DFT results

IrCu₄Al₃ [No. 156] was studied in MACE-MPA-0 (machine-learned potential), where its isotropic shear modulus μ (Hill approximation) equals 46.84 GPa, its Young's modulus (Voigt–Reuss–Hill average) equals 125.2 GPa, its C11 equals 190.8 GPa, its C12 equals 100.8 GPa, its C13 equals 87.98 GPa and its C33 equals 216.3 GPa.

In₂Al₃PAs₄ [No. 119] (under an applied pressure of 6 GPa) was studied in CAM-B3LYP, where its calculated band gap E_g equals 4.6 eV.

ZrSi₅C₆ [No. 146] was studied in DFT-LDA, where its volume per atom equals 11 Å^3/atom.

Within LAK, Ca₆S₅Se [No. 12] (remark: doubtful) is found to have a conduction-band effective mass of 0.44 mₑ.

hexagonal WSi₂ (+2% (101̄0) biaxial strain) was studied in r2SCAN meta-GGA (remark: without LO-TO splitting), where its highest-frequency Γ mode without LO–TO splitting equals 411 1/cm. Measurements on WSi2 (I4/mmm) find a highest zone-centre phonon of 450 cm⁻¹ (film, Raman scattering).

Within optB88-vdW, rock-salt ScP is found to have an electronic DOS in a window of about ±0.2 eV centered on the Fermi energy of 0.124 states/eV per atom.

Ti₂PdSb₃ [No. 115] was studied in DFT (PBEsol) (remark: without LO-TO splitting), where its highest-frequency Γ mode without LO–TO splitting equals 230 1/cm.

Within DFT-LDA, Zn₂SiO₄ [No. 121] is found to have an E_f of -2.3 eV atom⁻¹. Experiment gives Zn2SiO4 (willemite, R-3) a formation enthalpy of -391.9 kcal/mol (298 K).

Within PET-OMat-S (machine-learned potential), Al5P4As [I-4] (at 2 GPa) is found to have a volume per atom of 21 Å^3/atom.

Within HSE06 hybrid DFT, NiSi [No. 59] is found to have a calculated band gap E_g of 0.0 eV. In the lab, NiSi (Pnma) shows a band gap of 0 eV (a metal, no gap).

NaIrF₆ [No. 166] was studied in r2SCAN meta-GGA, where its volume per atom equals 13 Å^3/atom.

Within PET-OMat-S (machine-learned potential), V3CrB2 [Fmm2] is found to have a highest phonon frequency at q = 0 for the cell used in the calculation of 621.3 1/cm.

Within r2SCAN meta-GGA, AgCuSc2S4 [I-42m] is found to have a volume per atom of 22 Å^3/atom.

Zn₃N₂ [No. 12] was studied in HSE06 hybrid DFT (remark: doubtful), where its calculated smallest direct gap equals 0.705 eV. When Zn3N2 (Ia-3) is measured, the optical gap is 1.52 eV (film, direct transition assumed, optical absorption).

Within DFT (PBEsol), Na8Se3O [Pm-3m] is found to have an isotropic shear modulus μ (Hill approximation) of 13.48 GPa, a Young's modulus (Voigt–Reuss–Hill average) of 34.83 GPa, a highest phonon frequency at q = 0 for the cell used in the calculation of 256.0 1/cm, a ν_H of 0.292, a longitudinal sound speed in the polycrystalline material of 4.159 km/s and a transverse sound velocity v_t of the polycrystalline aggregate of 2.253 km/s.

SrMgO2 [P3121] was studied in vdW-DF3-opt1 (remark: without LO-TO splitting), where its highest-frequency Γ mode without LO–TO splitting equals 650 1/cm.

YAu₄Sn [No. 191] was studied in r2SCAN meta-GGA, where its lattice parameter a equals 4.766 Å, its c equals 6.324 Å, its ρ equals 13.29 g/cm³ and its mean NN distance equals 2.888 Å.

VTiTaC₃ [No. 5] was studied in r2SCAN+rVV10, where its electronic DOS in a window of about ±0.4 eV centered on the Fermi energy equals 0.382 states/eV per atom.

Within HSE06 hybrid DFT, Ti₆Ga₂BC [No. 12] is found to have an E_f of -0.7 eV atom⁻¹.

Within HSE06 hybrid DFT, Mg₂Zn₂SSe₃ [No. 156] (uniaxial strain ε = -1% along [112̄0]) is found to have a calculated smallest direct gap of 2.668 eV.

Within PET-OMat-S (machine-learned potential), La₂Ag₂ZnHgGa₄ [No. 21] is found to have a volume per atom of 22 Å^3/atom.

Ga₃AlN₃Sb [No. 156] was studied in r2SCAN meta-GGA, where its lowest zone-centre optic mode frequency (negative when imaginary) equals 39.20 1/cm.

Cd₂OSe [No. 62] (fixed Cd₂OS cell) was studied in PBE0-1/3, where its calculated band gap E_g equals 1.6 eV.

Within revTPSS, PdNi₂Al [No. 123] is found to have a net magnetic moment μ of 0.2 μB/atom.